Calculated properties

zincblende iron mononitride in No. 216 | PBEsol | elastic Debye temperature θD: 562.0 K
indium gallium phosphide InGaP2 in No. 156, -1% uniaxial deformation along [0001] | GW (G0W0@PBE) | calculated direct band gap: 1.270 eV; vs experimental value: unstrained InGaP2 (alloy, F-43m): band gap 1.9 eV (295 K)
fluorite-type CoSi2 in Fm-3m, -0.8% biaxial strain in the (001) plane | GFN1-xTB (tight binding) (remark: without LO-TO splitting) | top zone-centre optical mode: 344 1/cm
Ga5PAs4 in No. 82 | MACE-MPA-0 (machine-learned potential) | single-crystal elastic constant C44: 48.97 GPa
Gd2SSe2 in No. 187 | PBE (remark: doubtful: the gap is so narrow that the bands may be inverted) | hole conductivity effective mass (directional harmonic mean): 0.264 m_e
intermetallic YHfCoNi in No. 26, +2.4% uniaxial deformation along [100] | SCAN | mean density of states in a window of roughly ±0.2 eV centred on EF: 0.701 states/eV per atom
TaVCN in No. 160 | PBE | mean density of states in a window of roughly ±0.2 eV centred on EF: 0.442 states/eV per atom | mean magnitude of the group velocity on the Fermi surface: 4.589 10⁵ m/s
pyrochlore La2Ti2O7 in Fd-3m, +2% biaxial strain in the (001) plane | r2SCAN | density: 5.559 g/cc | mean nearest-neighbour (NN) spacing: 2.078 Å | shortest bond length from La to its first coordination sphere: 2.276 Å | first-shell La bond distance (max.): 2.276 Å | strain component in the direction normal to (001): -1.698 %; vs experimental value: unstrained La2Ti2O7 (monoclinic layered perovskite, P21): density 5.78 g/cm³ (theoretical density from unit cell)
copper indium gallium oxide Cu2InGaO4 in No. 10 | RPBE | atomic volume: 13.2 Å3/atom
sodium bismuth sulfide (NaBiS2) in No. 166, under biaxial strain of -0.8% in the (0001) plane | PW91 (remark: doubtful) | hole conductivity effective mass (directional harmonic mean): 1.241 m_e
Ga2TeSe in No. 187 | rVV10 | softest optical mode frequency at q = 0 (negative if unstable): 19.84 1/cm
Co2Cu2AlGaAs2 in No. 6, under biaxial strain of +1.2% in the (100) plane | PBE | mean density of states in a window of roughly ±0.2 eV centred on EF: 0.417 states/eV per atom | total energy per atom referenced to zero strain: 1.680 meV/atom | mean biaxial stress (tension positive): 1.685 GPa
Sr3ReCrO7 in I4mm | PBE+U | maximum atom-resolved spin moment: 2.850 Bohr magnetons
scandium yttrium nitride ScYN2 in No. 141 | PBEsol | atomic volume: 12.8 Å3/atom
intermetallic Os3Ga in No. 194 | PET-OMat-S (machine-learned potential) | atomic volume: 14.5 Å3/atom
tantalum niobium phosphide TaNbP2 in No. 44, under biaxial strain of +3% in the (001) plane | PET-OMAD-S (machine-learned potential) | total energy per atom referenced to zero strain: 29.24 meV/atom | mean biaxial stress (tension positive): 10.00 GPa